Computed values

4H-SiC (P63mc), -2.4% biaxial strain in the (0001) plane / PBEsol+D3(BJ) / volume: 9.9 Å³/atom; vs expt.: unstrained SiC (R3m): volume = 10.35 Å³/atom (diffraction)
tetragonal yttrium niobate (P-4m2, #115), under 15 GPa / PBEsol / volume: 10.4 Å³/atom; vs expt.: YNbO4 (C2/c) at ambient pressure: volume = 12.22 Å³/atom (diffraction)
rhombohedral Hf8C5 (R-3m, #166) / PBE / volume: 15.3 Å³/atom
rhombohedral magnesium tin nitride (R3m, #160), under 2.5 GPa / SCAN / volume: 13.8 Å³/atom
orthorhombic InGa2P3 (Imm2, #44) / PET-MAD-S 1.6 (machine-learned potential) / volume: 21.9 Å³/atom
monoclinic IrPtSi2 (P21/m, #11), under biaxial strain of +1.5% in the (001) plane / PBE / volume: 15.2 Å³/atom
Pb2SnSe3 (I4/mmm) / PBE / volume: 29.2 Å³/atom
CaMgRb2F6 (Fm-3m), -0.5% uniaxial strain along [001] / PBE / volume: 16.0 Å³/atom
rhombohedral dicalcium nitride (R-3m, #166) / PBE+D3(BJ) / volume: 23.0 Å³/atom; vs expt.: volume = 24.02 Å³/atom (298 K, diffraction)
tetragonal Sr3HfTiO7 (I4mm, #107), +2.4% strain applied along the [100] axis / PBEsol / volume: 13.9 Å³/atom
orthorhombic TiRu3Al6 (Amm2, #38), under 10 GPa / PBEsol / volume: 13.3 Å³/atom
BaGe6N8 (Imm2) / r2SCAN / volume: 13.9 Å³/atom
LiNbO3-type manganese titanate / r2SCAN / volume: 10.7 Å³/atom; vs expt.: MnTiO3 (R-3): volume = 10.89 Å³/atom (diffraction)
rhombohedral ordered AlP0.6Sb0.4 (R3m, #160) / PET-MAD-S 1.6+D3(BJ) (machine-learned potential) / volume: 23.5 Å³/atom
tetragonal GeZn2PSb (P4mm, #99), under 6 GPa / MACE-MPA-0 (machine-learned potential) / volume: 20.1 Å³/atom
trigonal ordered Ga0.5Al0.5N (P3m1, #156), under biaxial strain of +1.5% in the (10-10) plane / LDA / volume: 10.9 Å³/atom
orthorhombic ordered In0.5Ga0.25Al0.25Sb (Pmm2, #25), +2% strain applied along the [010] axis / MACE-MPA-0 (machine-learned potential) / volume: 33.1 Å³/atom
monoclinic ordered InP0.4As0.6 (C2, #5) / r2SCAN / volume: 27.3 Å³/atom
monoclinic MgMnCo2Ag2 (P21/m, #11), -1.5% strain applied along the [001] axis / PBEsol / volume: 13.8 Å³/atom
orthorhombic In3Al3AsSb5 (Pmm2, #25), under biaxial strain of +1% in the (001) plane / MACE-MPA-0+D3(BJ) (machine-learned potential) / volume: 30.7 Å³/atom
rhombohedral Li4Ag2ZnSn (R3m, #160) / PBEsol / volume: 16.0 Å³/atom
AgIn2 (R3m), at 1 GPa / PET-MAD-S 1.6 (machine-learned potential) / volume: 22.2 Å³/atom; vs expt.: AgIn2 (I4/mcm) at ambient pressure: volume = 22.17 Å³/atom (diffraction)
tetragonal ZrNbCN (P4/mmm, #123) / PET-OMAD-S (machine-learned potential) / volume: 11.5 Å³/atom
orthorhombic W2Ir3Co3 (Amm2, #38) / TPSS (remark: doubtful) / volume: 13.1 Å³/atom
hexagonal ScGaO3 (P63/mmc, #194), under biaxial strain of +1.2% in the (11-20) plane / LDA / volume: 10.9 Å³/atom
AlBNP (P-6m2), +2% uniaxial strain along [11-20] / CHGNet 0.3.0+D3(BJ) (machine-learned potential) / volume: 15.4 Å³/atom
AuGa (Pnma) / PET-OMAD-S (machine-learned potential) / volume: 17.3 Å³/atom; vs expt.: volume = 17.14 Å³/atom (diffraction)
orthorhombic WAg (Pmma, #51) / LDA / volume: 15.7 Å³/atom
trigonal MgZn2S2Se (P3m1, #156) / LDA / volume: 20.6 Å³/atom
hexagonal AgAl3 (P63/mmc, #194) / PBE / volume: 18.5 Å³/atom
LiCu3Al4O8 (C2), -1% biaxial strain in the (010) plane / SevenNet-l3i5 (machine-learned potential) / volume: 11.6 Å³/atom
triclinic Rb4VO4 (P-1, #2) / PBE+U / volume: 22.2 Å³/atom